First-principles data

| Crystal | Symmetry | experiment | Theory | Remark | Result |
|---|---|---|---|---|---|
| PbPoO3 | Pna21 | - | HSE06 | - | computed E_g^dir 3.31 eV |
| Os2TaAl | Fm-3m | - | HSE06 | - | computed E_g^dir 0.91 eV; density 16.62 g/cm³; formation energy with respect to competing phases -241 meV per atom |
| HgAs2 | P43212 | - | HSE06 | - | computed E_g^dir 0.86 eV |
| Cs8KYZr3Sb4As4 | C2 | - | HSE06 | - | computed E_g^dir 1.16 eV; computed SOC-corrected band gap 1.14 eV |
| Mg3Sb2 | P-3m1 | - | HSE06 | - | computed E_g^dir 1.82 eV |
| ZnTi3O7 | R3 | - | r²SCANh | - | computed E_g^dir 4.30 eV; density 4.38 g/cm³; formation energy with respect to competing phases 12 meV per atom |
| BeMo3Se4 | P1 | - | r2SCAN | - | computed E_g^dir 1.27 eV |
| BP3O6N2 | P1 | - | r2SCAN | - | computed E_g^dir 7.02 eV |
| Ca2(O2)F2 | P-3m1 | - | HSE06 | - | computed E_g^dir 5.56 eV |
| LaGe3Sb3Se9S3 | R3c | - | HSE06 | - | computed E_g^dir 1.90 eV |
| RhAsSe | Pmn21 | - | HSE06 | - | computed E_g^dir 1.60 eV |
| Bi12SiO20 | I23 | density 9.14 g/cm³ | HSE06 | - | computed E_g^dir 3.98 eV; density 9.02 g/cm³; formation energy with respect to competing phases 0 meV per atom |
| BaZrN2 | P4/nmm | smallest direct gap 1.99 eV (298 K, diffuse reflectance) | HSE06 | - | computed E_g^dir 2.10 eV; density 5.88 g/cm³; formation energy with respect to competing phases -135 meV per atom |
| Ag2SiO3 | P21/c | - | HSE06 | - | computed E_g^dir 1.98 eV |
| GaSi2AsTe6 | R3 | - | HSE06 | - | computed E_g^dir 1.08 eV |
| Gd3ScO6 | Cmc21 | - | HSE06 | - | computed E_g^dir 5.23 eV |
| KH | P63/mmc | - | HSE06 | - | computed E_g^dir 4.41 eV |
| TlLa2NbMo2O12 | P4/nbm | - | r2SCAN | - | computed E_g^dir 3.27 eV |
| AgInSi2As4 | I-4 | - | HSE06 | - | computed E_g^dir 0.90 eV; computed SOC-corrected band gap 0.85 eV |
| Ba3Ir2O9 | P63/mmc | - | HSE06 | - | computed E_g^dir 2.17 eV |
| Nd2LuGa5O12 | I4122 | - | HSE06 | 4f levels left out | computed E_g^dir 5.02 eV |
| Sn3Ge2Te5 | R3m | - | r²SCAN+rVV10 | - | computed E_g^dir 0.38 eV |
| La3Ga5HfO14 | P321 | - | HSE06 | - | computed E_g^dir 5.61 eV; computed SOC-corrected band gap 5.57 eV |
| GaAlS3 | Cm | - | HSE06 | - | computed E_g^dir 3.05 eV; computed SOC-corrected band gap 3.03 eV |
| PbSb3OSe3SF | C2/m | - | HSE06+D3 | - | computed E_g^dir 1.41 eV; density 6.46 g/cm³ |
| ZrTiO4 | P21212 | ZrTiO4 (alloy, Pbcn): band gap 3.65 eV (diffuse reflectance at room temperature); ZrTiO4 (orthorhombic, Pbcn): density 5.15 g/cm³ (theoretical density from unit cell) | HSE06 | - | computed E_g^dir 4.39 eV; computed SOC-corrected band gap 4.39 eV; density 4.99 g/cm³; formation energy with respect to competing phases 65 meV per atom |
| ReAlSi | I4mm | - | HSE06 | - | computed E_g^dir 1.40 eV |
| Ga4SnS4 | Pa-3 | - | HSEsol | - | computed E_g^dir 2.80 eV; computed SOC-corrected band gap 2.73 eV; density 4.44 g/cm³; formation energy with respect to competing phases -3 meV per atom |
| InGa4S5 | Pnnm | - | HSE06 | - | computed E_g^dir 2.48 eV |
| CsHgInSe3 | C2/c | - | HSE06 | - | computed E_g^dir 1.87 eV |
| Ga6Se5S4 | Pmmn | - | HSE06+D3 | - | computed E_g^dir 2.08 eV; computed SOC-corrected band gap 1.83 eV; density 4.49 g/cm³; formation energy with respect to competing phases 52 meV per atom |
| Mo2SiSe2S4 | P-3m1 | - | HSE06 | - | computed E_g^dir 1.93 eV |